First-principles data

DFT (PBEsol) gives B2 TiAu a density of states N(E) averaged over approximately E$_{F}$ ± 0.2 eV of 1.420 states/eV per atom, an average v$_{F}$ of 2.726 10⁵ m/s, a near-E$_{F}$ spin polarization of 24.55 % and a highest spin magnetic moment among all atomic sites of 0.513 μ_B. As measured, TiAu (orthorhombic Pmma) has an ordered moment of 0.15 μB (for Ti, neutron diffraction). DFT (PBE) predicts that orthorhombic Ag$_{5}$CuGe$_{2}$ in Pmm2, No. 25 (on the lattice of Ag5CuSn2) has a density of states N(E) averaged over approximately E$_{F}$ ± 0.2 eV of 0.281 states/eV per atom. DFT (PBEsol) gives orthorhombic ZrAlB$_{4}$ in Pmmm, No. 47 (+1% biaxial strain in the (001) plane) a density of states N(E) averaged over approximately E$_{F}$ ± 0.2 eV of 0.164 states/eV per atom, a total energy per atom referenced to zero strain of 2.749 meV atom⁻¹ and a mean in-plane stress σ$_{∥}$ (positive = tensile) of 4.841 GPa. DFT (PBE) gives trigonal PdPtSbAs in P3m1, No. 156 a density of states N(E) averaged over approximately E$_{F}$ ± 0.2 eV of 0.555 states/eV per atom and an average v$_{F}$ of 6.081 10⁵ m/s.